Crystal & Symmetry & System & Functional & Remark & Result & lab value \\
\hline
Y5LaN6 & C2/m & - & GGA-PBEsol & - & bulk modulus 163 GPa & - \\
La4NiPt3Si4 & C2 & at 0.5 GPa & r2SCAN+rVV10+SOC & - & density of states within about 0.4 eV of the Fermi level 0.639 states/eV per atom & - \\
LaTlSe2 & R-3m & - & LDA (VWN) & - & mean electron effective mass 1.14 m_e & - \\
TiMoGe2Si2 & Amm2 & - & r2SCAN+SOC & - & formation energy -0.26 eV/atom & - \\
Ti2InC MAX phase & - & under uniaxial strain of -1.5% in the [0001] direction & GGA-PBEsol & without LO-TO splitting & highest zone-center phonon frequency 651 cm-1 & - \\
NaLiCdSnTe4 & I-4 & - & GGA-PBEsol & - & formation energy -0.49 eV/atom & - \\
Sr2Zn3Ge & Pmm2 & - & PET-OMat-S (machine-learned potential) & without LO-TO splitting & highest zone-center phonon frequency 198 cm-1 & - \\
HfTiNbSn & P4mm & - & PET-OMat-S (machine-learned potential) & - & volume 19.7 Å³/atom & - \\
rock-salt ZnO & Fm-3m & - & GGA-PBEsol & - & volume 9.8 Å³/atom & ZnO (P63mc): volume = 11.80 Å³/atom (diffraction) \\
Rb2ZrClI5 & I4mm & - & B3PW91 & - & computed band gap 3.08 eV & - \\
ordered AlAs0.2Sb0.8 & R3m & under uniaxial strain of +3% in the [1-100] direction & HSE & - & lowest optical phonon at the zone centre (negative if imaginary) 40.76 cm⁻¹ & - \\
YInS2 & P6_3/mmc & - & HSE & - & computed band gap 1.49 eV & - \\
NaIrSSe & R3m & - & GGA-PBEsol & - & mean electron effective mass 0.31 m_e & - \\
MnPtF6 & R-3 & - & GGA-PBEsol & - & net magnetic moment 0.00 μB/atom & - \\
InBN2 & P-4m2 & - & GGA-PBEsol & - & hole mass (harmonic mean over directions) 0.293 m_e; shear modulus (Hill average) 113.6 GPa; Young's modulus (Hill average) 290.6 GPa; elastic constant C11 397.7 GPa; elastic constant C12 73.37 GPa & - \\
AuRhTe2 & R-3m & - & HSE & doubtful: it includes the strain energy of another functional's geometry & formation energy -0.43 eV/atom & - \\
HfGeS2 & R-3m & - & rev-vdW-DF2 & - & density of states within about 0.2 eV of the Fermi level 0.440 states/eV per atom; mean Fermi velocity 6.482 10⁵ m/s & - \\
Cr2NiPt5 & I4/mmm & - & r²SCAN & - & formation energy -0.31 eV/atom & - \\
B6C & R-3m & - & vdW-DF-C09 & - & volume 7.8 Å³/atom & B6C (Cmcm): volume = 8.21 Å³/atom (diffraction) \\
LiTiRuAs & F-43m & - & GGA-PBEsol & - & static dielectric constant 36.2 & - \\
ordered InAs0.5Sb0.5 & I-42d & - & PBEsol+D3(BJ) & doubtful: it includes the strain energy of another functional's geometry & formation energy -0.05 eV/atom & - \\
magnetite (Fe3O4) & Fd-3m & +3% uniaxial strain along [001] & r²SCAN & - & lowest optical phonon at the zone centre (negative if imaginary) 129.9 cm⁻¹ & - \\
rock-salt zirconium(III) nitride & - & biaxially strained by +0.8% in the (110) plane & OFR2 & - & computed band gap 0.00 eV & unstrained ZrN (NaCl type, Fm-3m): band gap = 0 eV (a metal, no gap) \\
Hf2PtPd & Cmmm & - & TM & - & formation energy -0.76 eV/atom & - \\